Simulation summary

We ran GLLB-SC on ordered Si₀.₅Ge₀.₅ (R3̄m) (+1% biaxial strain in the (0001) plane, other dimensions held) and found that its calculated direct band gap is 1.165 eV.
When cubic rubidium selenide (+1.6% biaxial strain in the (110) plane) is calculated with PBE0@PBE, the calculated direct band gap is 3.521 eV.
When cubic PTO is calculated with HSEsol, the calculated direct band gap is 2.732 eV.
When ordered As₂S₁.₅Se₁.₅ (Cm) (-2.25% biaxial strain in the (100) plane, other dimensions held) is calculated with PBE+D3(BJ), the calculated direct band gap is 0.685 eV.
We ran HSE06@PBE on monoclinic indium monoselenide and found that its calculated direct band gap is 1.589 eV. Measurements on InSe (hexagonal layered) find a smallest direct gap of 1.4 eV.
When wurtzite gallium nitride (P6₃mc) (+2% biaxial strain in the (0001) plane) is calculated with HSE06@PBE, the calculated direct band gap is 2.920 eV. In experiments on unstrained GaN (wurtzite, P63mc), the band gap is 3.4 eV (optical).
When InGaAlN₃ (Cm) (+3% uniaxial strain along [100]) is calculated with PBE+D3(BJ), the calculated direct band gap is 1.012 eV.
When SrCl2 (Pnnm) is calculated with HSE06 hybrid DFT, the calculated direct band gap is 6.585 eV. As measured, SrCl2 (Fm-3m) has a band gap of 7.5 eV.
When InNbO4 (P-4m2) is calculated with r2SCAN meta-GGA, the calculated direct band gap is 2.702 eV.
We ran HSE06@PBE on 1T-SnSe2 (P-3m1) (+2% biaxial strain in the (0001) plane) and found that its calculated direct band gap is 0.942 eV. When unstrained SnSe2 (CdI2 type, P-3m1) is measured, the smallest direct gap is 1.97 eV (single crystal, 77 K, allowed direct transitions, optical absorption edge).
We ran DFT (PBE) on LaScAl₂O₆ (R32) and found that its calculated direct band gap is 3.776 eV.
We ran HSE06@PBE on ordered Cd₀.₅Zn₀.₅S (P3m1) (+1% biaxial strain in the (0001) plane) and found that its calculated direct band gap is 2.377 eV.